compound & symmetry & case & theory & result & measured \\
\hline
2H-GaSb & - & - & DFT (PBEsol) & lattice constant a 4.308 Å; lattice constant c 7.098 Å; density 5.576 g/cm³; mean distance to the nearest neighbour 2.643 Å; shortest distance from Sb to its first shell of neighbours 2.643 Å; longest distance from Sb to its first shell of neighbours 2.655 Å & GaSb (cubic, F-43m): density 5.61 g/cm³ \\
monoclinic SnZrS$_{4}$ & P2/m & - & PBE+D3(BJ) & lattice constant a 5.741 Å; lattice constant b 3.640 Å; lattice constant c 6.403 Å; density 4.198 g/cm³; mean distance to the nearest neighbour 2.557 Å; β of the conventional cell 91.95 ° & - \\
tetragonal Bi$_{2}$O$_{2}$Se & I4/mmm & - & DFT (PBE) & lattice constant a 3.925 Å; lattice constant c 12.39 Å; density 9.203 g/cm³; mean distance to the nearest neighbour 2.537 Å; shortest distance from Se to its first shell of neighbours 3.320 Å; longest distance from Se to its first shell of neighbours 3.925 Å & a = 3.891, c = 12.21 Å (quoted from Boller 1973) \\
monoclinic SnGe$_{3}$S$_{4}$ & Pm & +0.5% axial strain in the [100] direction & DFT (PBEsol) & lattice constant a 3.922 Å; lattice constant b 7.680 Å; lattice constant c 5.509 Å; density 4.653 g/cm³; mean distance to the nearest neighbour 2.553 Å; shortest distance from Ge to its first shell of neighbours 2.500 Å & - \\
tetragonal VGaS$_{2}$Se$_{2}$ & P$\bar{4}$m2 & - & PBE+D3(BJ) & lattice constant a 3.527 Å; lattice constant c 11.39 Å; density 4.017 g/cm³; mean distance to the nearest neighbour 2.306 Å; shortest distance from Ga to its first shell of neighbours 2.403 Å; longest distance from Ga to its first shell of neighbours 2.403 Å & - \\
tetragonal WO$_{3}$ & P$\bar{4}$2$_{1}$m & - & DFT (r2SCAN) & lattice constant a 7.563 Å; lattice constant c 3.900 Å; density 6.902 g/cm³ & WO3 (monoclinic, P21/c): density 7.2 g/cm³ \\
monoclinic Co$_{3}$Pt$_{2}$PdO$_{6}$ & C2/m & under an applied pressure of 8 GPa & DFT (r2SCAN) & lattice constant a 4.836 Å; lattice constant b 8.377 Å; lattice constant c 6.118 Å; density 10.69 g/cm³; mean distance to the nearest neighbour 1.905 Å; shortest distance from Co to its first shell of neighbours 1.878 Å & - \\
trigonal GeSiCSn & P3m1 & - & DFT (PBEsol) & lattice constant a 3.716 Å; lattice constant c 12.31 Å; density 5.221 g/cm³; mean distance to the nearest neighbour 2.178 Å & - \\